Computed values

We ran PBE on TiMo₅Pt₂ in P4̄m2 and found that its N(E) within ~0.2 eV of EF is 1.079 states/eV per atom.
When ScInN2 in P-4m2 (+1% biaxial strain in the (001) plane, other dimensions held) is calculated with PBE, the harmonic mean of the directional hole effective masses is 1.201 m0, the strain energy is 2.481 meV atom⁻¹ and the mean in-plane stress σ∥ (positive = tensile) is 2.735 GPa.
When KTO in Pm3̄m (biaxial ε∥ = -1%, (001) plane) is calculated with r2SCAN, the ρ_calc is 7.091 g/cm³, the mean nearest-neighbour (NN) spacing is 2.147 Å, the shortest O nearest-neighbour distance is 1.978 Å, the maximum first-shell bond length around oxygen is 2.005 Å and the strain perpendicular to the (001) plane is 0.372 %. In the lab, unstrained KTaO3 (cubic perovskite, Pm-3m) shows a density of 7.012 g/cm³.
We ran PBEsol on 2H-zinc sulphide and found that its bulk modulus B is 79 GPa. In the lab, it shows a bulk modulus of 76 GPa (single crystal).
When AlB2-type niobium diboride in P6/mmm (biaxial ε∥ = +2%, (112̄0) plane) is calculated with PBE+SOC, the calculated energy gap is 0.0 eV. As measured, unstrained NbB2 (P6/mmm) has a band gap of 0 eV (a metal, no gap).
When Pd₂AuSbSn in P3m1 is calculated with BLYP, the average volume per atom is 22 Å³/atom.
We ran mBJ on Sc₃AlN₄ in R3̄m and found that its calculated smallest direct gap is 2.371 eV.
We ran LAK on ferroelectric LiNbO3 in R3c and found that its average volume per atom is 11 Å³/atom. As measured, it has a volume of 10.62 Å³/atom (diffraction).
When Ti₂WRu₃ in P4/mmm is calculated with PET-OMat-S (machine-learned potential) (remark: without LO-TO splitting), the ω_max(Γ) is 327 1/cm.
When Ti₂Ga in P6₃/mmc (biaxial ε∥ = -4.5%, (0001) plane) is calculated with MACE-MPA-0 (machine-learned potential), the average volume per atom is 15 Å³/atom. When unstrained Ti2Ga (P63/mmc) is measured, the volume is 16.15 Å³/atom (diffraction).
When TaWMoRh in F4̄3m is calculated with vdW-DF-cx, the average volume per atom is 16 Å³/atom.
We ran LDA on NaSnAs in P6₃mc and found that its Voigt–Reuss–Hill shear modulus is 19.12 GPa, its VRH Young's modulus is 47.98 GPa, its c11 is 75.59 GPa, its c12 is 19.83 GPa, its c13 is 19.50 GPa and its c33 is 38.86 GPa.